* TaRh2 [Immm]: r2SCAN mass density 14.14 g/cm³, average nearest-neighbour interatomic distance 2.724 Å, a 2.863 Å, unit cell dimension b 3.695 Å, unit cell dimension c 8.585 Å, mean Rh-site bond distance (CN = 12) 2.784 Å
* Ni12AlAs3 [No. 123]: vdW-DF-C09 (remark: doubtful: it includes the strain energy of another functional's geometry) formation enthalpy -0.22 eV/atom
* dolomite (CaMgC2O6): r²SCAN+D3(BJ) calculated min. direct gap 6.257 eV
* Fe4Pd4Pt5 [No. 87]: r2SCAN average DOS within approximately ±0.4 eV of the Fermi level 0.637 states/eV per atom, spin polarization near EF -46.63 %, largest local magnetic moment (spin contribution) 3.387 μB
* Mo2RhNi [Pmmn]: r2SCAN average volume per atom 13.7 A^3/atom
* ordered Sc0.5Ga0.25Al0.25N [No. 82], uniaxial [110] strain of +1.5%: r2SCAN ε(0) 11.2
* Fe3Sn [No. 194], uniaxial [1-100] strain of +1%: PBEsol+SOC magnetic moment 1.65 μB per atom [measured: Fe3Sn (P63/mmc): net moment = 1.7 μB/atom (at 2 K, by SQUID magnetometry, on a single crystal)]
* CsH3Cu2S2O10 [No. 12]: PBEsol GH 15.84 GPa, polycrystalline Young's modulus (Hill) 38.82 GPa, νH 0.226, polycrystalline P-wave velocity 3.535 km s⁻¹, S-wave velocity of the polycrystalline material 2.105 km s⁻¹, θD from the mean sound velocity 298.4 K
* Ru2B3 [P63/mmc], at 5 GPa: PBEsol calculated bandgap 0.00 eV
* In3Al2P2N2As [Pm]: r2SCAN formation enthalpy -0.35 eV/atom
* ordered In1.75Ga0.25AsBi [No. 6], uniaxial [010] strain of -1%: r2SCAN E(ε) − E(0) 0.552 meV per atom, uniaxial stress σ (positive in tension) -0.533 GPa
* SnHg3S4 [No. 215]: GW (G0W0@r²SCAN) calculated min. direct gap 1.603 eV
* NbPtS4 [No. 10]: GFN1-xTB (tight binding) (remark: doubtful: it relaxed to a cell whose proportions differ from the given one's by over 8%; without LO-TO splitting) highest phonon wavenumber at q = 0 (without LO–TO splitting) 389 cm-1
* ordered NaInAs0.75P0.25 [No. 1]: r2SCAN a 5.595 Å, unit cell dimension b 8.162 Å, unit cell dimension c 8.470 Å, mass density 4.214 g/cm³, average nearest-neighbour interatomic distance 2.763 Å
* K3SiF7 [No. 127]: PBEsol formation enthalpy -3.07 eV/atom
* ordered GaTe0.5Se0.5 [No. 186]: evGW0@r²SCAN calculated bandgap 1.65 eV [measured: GaTe0.5Se0.5 (alloy, monoclinic, C2/m): band gap = 1.8 eV (nanostructure, photoluminescence)]
* B5PAs3Sb [No. 160]: r²SCAN+D3(BJ) electron effective mass m* 0.31 m_e
* CsSn4Bi3 [No. 123]: r2SCAN mass density 6.885 g/cm³, average nearest-neighbour interatomic distance 3.167 Å, a 5.951 Å, unit cell dimension c 8.410 Å, mean Sn-site bond distance (CN = 9) 3.602 Å
* carbon monoxide [No. 225]: LDA GH 112.5 GPa, polycrystalline Young's modulus (Hill) 285.2 GPa, E − E(P213) 2346 meV per atom, νH 0.268, polycrystalline P-wave velocity 10.54 km s⁻¹, S-wave velocity of the polycrystalline material 5.935 km s⁻¹
* copper germanium telluride [No. 44], under an applied pressure of 2 GPa: r2SCAN a 4.242 Å, unit cell dimension b 12.52 Å, unit cell dimension c 5.861 Å, mass density 6.217 g/cm³, average nearest-neighbour interatomic distance 2.537 Å, mean Ge-site bond distance (CN = 4) 2.637 Å [measured: Cu2GeTe3 (Imm2): a = 4.212 Å (X-ray powder diffraction, on the paper's own axes); Cu2GeTe3 (tetragonal) at ambient pressure: density = 6.05 g/cm³]
* C28H20N2O4 [C2/c], at 1.5 GPa: HSE06+D3(BJ) average volume per atom 8.7 A^3/atom [measured: C28H20N2O4 (C2/c) at ambient pressure: volume = 9.51 Å³/atom (123 K, diffraction)]
* NbCu3Al [No. 63], uniaxial [001] strain of -1.5%: r2SCAN longest Nb–X distance (X = first-shell neighbor) 3.319 Å, mean strain normal to the load axis 0.667 %
* Ce2GeBr2 [No. 164]: MS0 (remark: doubtful: it includes the strain energy of another functional's geometry) formation enthalpy -1.54 eV/atom
* In2Ga5As6Sb [No. 160]: r2SCAN formation enthalpy -0.37 eV/atom
* LuS2 [No. 14]: r²SCANh calculated bandgap 1.27 eV
* A15 Nb3Ir, biaxially strained by -1.2% in the (111) plane: HSE06 average DOS within approximately ±0.2 eV of the Fermi level 0.283 states/eV per atom
* PbHgSe2 [No. 122]: LDA (remark: without LO-TO splitting) highest phonon wavenumber at q = 0 (without LO–TO splitting) 176 cm-1
* MnNi5 [No. 44], constrained to the MnPd5 lattice: PBEsol magnetic moment 0.41 μB per atom
* CN2OSe2 [No. 19], under an applied pressure of 2 GPa: r²SCAN+D3(BJ) average volume per atom 16.2 A^3/atom
* USbTe [No. 129]: PBEsol average volume per atom 26.5 A^3/atom [measured: volume = 28.15 Å³/atom (diffraction)]
* LiH2I [No. 11], +1.5% biaxial (001) strain at constant perpendicular cell length: HSE06+D3(BJ) calculated min. direct gap 5.861 eV
* carbon diselenide [No. 194]: rVV10 average DOS within approximately ±0.2 eV of the Fermi level 0.653 states/eV per atom, E − E(Cmce) 909.1 meV per atom